Calculated properties

Sr2GeO4 (I4/mmm) by r2SCAN -> lattice parameter along the a axis 3.835 angstrom, cell length c 12.35 angstrom, D_calc 5.703 g/cm³, nearest-neighbor distance averaged over all atoms 2.074 angstrom, distance from germanium to the closest atom in its first coordination shell 1.897 angstrom, maximum first-shell Ge–neighbour separation r_max 1.917 angstrom
CdAlPS (R3m) by LDA -> Debye temperature ΘD from the average sound velocity 345.2 K
Pt2AgZn (P4/mmm), at 6 GPa by HSE06 -> V/N 14.8 Å3/atom
YZrPtPd (F-43m) by HSE06 -> calculated VBM–CBM gap 0.00 eV
NbWAl (Cmcm) by HSE06 -> heat of formation -0.15 eV/atom
ordered In0.75Ga0.25As (Pmm2) by r2SCAN -> lowest zone-centre optic mode frequency (negative when imaginary) 51.24 cm-1, average κL at 300 K 16.68 W/(m K), mean phonon thermal conductivity κph at 300 K, excluding phonon-isotope scattering 16.72 W/(m K); vs expt.: In0.75Ga0.25As (alloy, F-43m): thermal conductivity = 0.08 W/(cm K) (polycrystal, 300 K)
La3H2FCl6 (Cm) by r2SCAN+D3(BJ) -> mean separation ⟨d⟩ between hydrogen and its 3 closest neighbors 2.344 angstrom, mean separation ⟨d⟩ between fluorine and its 3 closest neighbors 2.394 angstrom
NiAs-type NbS by PBEsol+DMFT -> largest lasting magnetic moment of any d shell in the paramagnetic regime 0.122 μ_B, max. d-shell μ_inst 1.693 μ_B, ratio of the quasiparticle effective mass to the band mass 1.126
CaMgGe (P4/nmm) by r2SCAN -> heat of formation -0.64 eV/atom
LiTaO3 (Cmmm) by r2SCAN -> heat of formation -2.74 eV/atom; vs expt.: LiTaO3 (rhombohedral, R3c): formation enthalpy = -1416 kJ/mol (powder, 298 K, oxide melt solution calorimetry with thermochemical cycle)
CaZn2As2 (P-3m1), -1% biaxial strain in the (0001) plane by LDA -> calculated VBM–CBM gap 0.54 eV
LaCu2Zn3 (P6/mmm) by SOGGA -> average DOS within approximately ±0.2 eV of the Fermi level 0.476 states/eV per atom
PtGe (C2/m), at 2 GPa by HSE12 -> V/N 17.6 Å3/atom; vs expt.: PtGe (Pnma) at ambient pressure: volume = 16.14 Å³/atom (diffraction)
CaS3 (Aea2), -2.25% biaxial strain in the (001) plane by PBEsol -> V/N 20.8 Å3/atom
AuAlS2 (I-42d) by LDA -> electron band mass 0.16 m_0
MnIr8 (I4/mmm) by HSEsol -> V/N 13.7 Å3/atom